Calculated properties

Q: What does PBE give for Ta₄AlGe (P4/nbm)?
A: The enthalpy of formation is -0.26 eV/atom.

Task: estimate the r²SCAN+U fit to orders result for MnTiO3 (R3c).
Answer: magnon bandwidth from energy mapping 5 meV, Weiss temperature θ from a fit to spin-configuration energies -118 K, magnon velocity from energy mapping 1.3 km s⁻¹ and mean-field T_N from exchange constants fitted to magnetic orderings 44 K
As measured, MnTiO3 (R3c) has a Curie-Weiss temperature of -175 K (II, high-pressure modification, magnetic susceptibility). As measured, MnTiO3 (R-3) has a highest magnon energy of 10.7 meV (at 2 K, by inelastic neutron scattering).

Task: estimate the r²SCAN result for KAlSi3O8 (P3).
Answer: density ρ 2.44 g/cc, energy relative to competing phases 25 meV atom⁻¹ and E_coh 6.19 eV/atom
In experiments on KAlSi3O8 (microcline, P-1), the density is 2.558 g/cm³ (298 K) and the cohesive energy is 5.8108 eV per atom (298 K, thermochemical).

Task: estimate the HSE06 result for Tl2PbCdSe4 (I-42m).
Answer: theoretical electronic band gap 0.46 eV